SiAsS (P-1, triclinic)
functional: r²SCAN+rVV10
elastic shear modulus: 13 GPa
Young's modulus of elasticity: 34 GPa

BaPd₂Sn intermetallic (Pmmn, orthorhombic)
functional: the Boltzmann equation for a metal (r²SCAN, scaled by Ziman's formula, with PBEsol's spin-orbit correction)
phonon contribution to the resistivity at 77 K from Ziman's formula with the r2SCAN functional and any spin-orbit coupling (SOC) correction: 7.52 micro-ohm cm

thortveitite (scandium disilicate) (C2/m, monoclinic), temperature: 300
functional: Boltzmann equation in the hybrid HSE06
orientationally averaged κph at T = 300 K from the BTE with HSE06 force constants: 10.49 W/m-K
lattice thermal conductivity along the least conductive direction at 300 K (BTE, HSE06): 9.64 W/m-K
κL anisotropy (max/min) at 300 K from the HSE06 phonon BTE: 1.21
mean frequency-normalised phonon linewidth at 300 K from HSE06 Boltzmann transport: 1.65 %
relative coherence contribution to the lattice thermal conductivity at 300 K (BTE, HSE06): 3.93 %
lab value: thermal conductivity 9.3 W/(m K) (polycrystal, 295 K, steady-state thermoreflectance)

zirconium niobium carbide (Zr₂Nb₂C₃) (C2/m, monoclinic)
functional: DFT (r2SCAN)
B0: 206 GPa

titanium silicon carbide MAX phase
functional: r²SCAN, for the best-conducting or the mean polarisation
remark: above a zero of ε1 at 0.80 eV that is too damped to count
energy ħω_pl of the lowest plasma resonance (highest-conductivity or mean polarisation): 18.18 eV

KErTe2 (R-3m)
functional: DFT (r2SCAN)
E_form: -1.64 eV/atom

BaCdGeSe4 (Ama2)
functional: r²SCAN+rVV10
elastic shear modulus: 16 GPa
Young's modulus of elasticity: 40 GPa

In₅As₃S₃ (Cm, monoclinic)
functional: DFT (r2SCAN)
elastic shear modulus: 20 GPa
Young's modulus of elasticity: 51 GPa

strontium gallium telluride (SrGa₂Te₄) (Cccm, orthorhombic)
functional: DFT (r2SCAN)
magnetization M: 0.00 Bohr magnetons per atom

zirconium zinc sulfide (Zr₃ZnS) (Cmcm, orthorhombic)
functional: DFT (r2SCAN)
volume: 19.7 Å³/atom

strontium rhodium boride (Sr₅Rh₁₄B₁₀) (Fmmm, orthorhombic), (010) facet
functional: DFT (r2SCAN)
workfunction: 2.96 eV

BaHg₂Sn₂ intermetallic (C2/m, monoclinic), (20-1) facet
functional: DFT (r2SCAN)
workfunction: 3.29 eV